Computed values

Cu (space group I4/mmm) was studied in DFT (PBEsol), where its V/N equals 11 Å³/atom. Measurements on Cu (Fm-3m) find a volume of 11.50 Å³/atom (diffraction).